rhombohedral indium fluoride (No. 167)
functional: SevenNet-l3i5 (machine-learned potential)
volume: 16.0 Å³ per atom
measured: volume 15.19 Å³/atom (diffraction)